DFT results

[HSE06] KNaBe2F6 (P1): theoretical Eg (direct) = 9.14 eV
[r2SCAN] RbTeO2F (P2_1/m): theoretical bandgap energy = 3.53 eV
[strained cells' stresses (r2SCAN+rVV10)] RbScTe2 (R-3m): longitudinal elastic constant cl (input to AMSET) = 62 GPa
[r2SCAN] TaVO5 (Cmcm): theoretical bandgap energy = 2.68 eV
[HSE06] Cs2BaF4 (I-42d): theoretical bandgap energy = 8.24 eV
[HSE06] Sr2Sb2O2S3 (C2/m): theoretical bandgap energy = 1.62 eV; vs expt.: Sr2Sb2O2S3 (P21/c): band gap = 2.44 eV (powder, diffuse reflectance)
[r2SCAN] SbSBr (antimony sulfobromide) (Pnma): smallest principal value of the conduction-band effective mass tensor = 0.27 m₀, largest principal value of the conduction-band effective mass tensor = 1.45 m₀, electron DOS mass = 1.43 m₀, vertical energy gap from the conduction band edge to the next band up = 0.27 eV, smallest splitting between the lowest and next conduction bands near the conduction band minimum = 0.00 eV, hole effective mass in the lightest direction = 0.79 m₀
[r2SCAN] TiH3 (titanium trihydride) (Fm-3m): ρ = 3.78 g/cm³, formation energy ΔEcp relative to the most competing phases = 229 meV per atom, E_coh = 3.10 eV atom⁻¹, D(EF) = 0.36 per eV per atom
[PBEsol with the coupling to phonons] AcPdH3 (Pm-3m): Sommerfeld constant γ = 4.06 mJ/(mol K²)
[r2SCAN] LiNbIrIn (F-43m): net spin moment = 0.00 μB/atom
[time-dependent LDA] cubic perovskite cesium calcium chloride: TDDFT principal electron energy-loss peak position = 20.3 eV
[r2SCAN] SrIn2Sn (P4/mmm): volume = 28.2 A^3/atom
[HSE06] Na2TiMoO6 (R3): volume = 12.2 A^3/atom
[PBEsol] LaCuS2 (P3m1): ρ = 5.08 g/cm³; vs expt.: LaCuS2 (monoclinic, P21/c): density = 5.3 g/cm³ (single crystal, X-ray density)
[r2SCAN] NaLiZrF6 (P-31m): volume = 12.3 A^3/atom
[r2SCAN+rVV10] AgBaLuSe3 (Cmcm): formation energy per atom = -1.75 eV atom⁻¹
[r2SCAN+rVV10] RbSc5Te8 (C2/m): volume = 31.4 A^3/atom
[r2SCAN] Cs2KCoH6 (Fm-3m): maximum phonon frequency ω_max at the Gamma point (no NAC) = 1704 cm⁻¹, strongest IR peak wavenumber = 1419 cm⁻¹, fraction of the total IR intensity in the strongest line = 93 %, band strength A of the most intense infrared absorption = 9592 km/mol per formula unit, total integrated infrared absorption intensity per unit volume = 63.81 km/mol per Å³
[r2SCAN, from the elastic constants] AcPdSn (Imm2): polycrystalline longitudinal sound velocity = 3.30 km s⁻¹, vt (polycrystal) = 1.72 km s⁻¹, ΘD (elastic) = 190 K
[r2SCAN] Zr3Hg (Pm-3m): ρ = 9.06 g/cm³, formation energy ΔEcp relative to the most competing phases = 61 meV per atom, D(EF) = 0.81 per eV per atom
[r2SCAN] ThZr(CN2)N2 (Pm): net spin moment = 0.00 μB/atom
[optB86b-vdW] SnO (tin monoxide) (P2_13): net spin moment = 0.00 μB/atom
[Boltzmann equation in PET-OMAD (on a structure that the potential relaxed and DFT didn't)] chalcopyrite cadmium silicon arsenide, temperature: 300: phonon MFP at 50% of cumulative κL at 300 K from the Boltzmann transport equation with an MLIP = 129.7 nm
[r2SCAN] CsAuZn (P4/nmm): volume = 30.6 A^3/atom
[r2SCAN+rVV10] PdIn2 (I4/mcm): net spin moment = 0.00 μB/atom
[HSE06] Cu2ZnSnSe3S (P1): theoretical bandgap energy = 1.02 eV; vs expt.: Cu2ZnSn(S0.25Se0.75)4 (alloy, kesterite, I-4): optical gap = 1.1 eV (film, solar cell absorber, S/(S+Se) ratio by EDS, external quantum efficiency)
[r2SCAN] YRhB2 (Pnma): formation energy per atom = -0.78 eV atom⁻¹
[HSE06] CuZrTaS5 (P21/m): theoretical bandgap energy = 0.85 eV
[HSE06] K2TeCl4 (I4/mmm): theoretical Eg (direct) = 3.13 eV
[r2SCAN+rVV10] BaGeP2S6 (P2_1): frequency of the lowest-lying optic mode at the zone centre = 49 cm⁻¹, highest Γ-point phonon frequency including LO–TO splitting = 661 cm⁻¹, minimum principal static dielectric constant εs,min = 8.32
[r2SCAN+rVV10] PdPtSBr2 (Cm): net spin moment = 0.00 μB/atom
[r2SCAN+U] LiAlMo2O8 (R-3): net spin moment = 0.00 μB/atom